Calculated properties

* Y2Sc2AlIn3N8 (P2), -1.5% uniaxial strain along [001]: GGA-PBE volume 12.5 Å³ per atom
* WTaN$_{2}$ (Cm, monoclinic), (001)-plane biaxial strain: +0.8%: MACE-MPA-0 (machine-learned potential) volume 12.1 Å³ per atom
* BiSn$_{2}$Cu$_{7}$Ag$_{2}$ (P3m1, trigonal): GGA-PBE volume 16.4 Å³ per atom
* Ag$_{2}$Na (Fd$\bar{3}$m, cubic), 2.5 GPa: GGA-PBE volume 20.6 Å³ per atom [observed: Ag2Na (Fd-3m) at ambient pressure: volume 20.72 Å³/atom (diffraction)]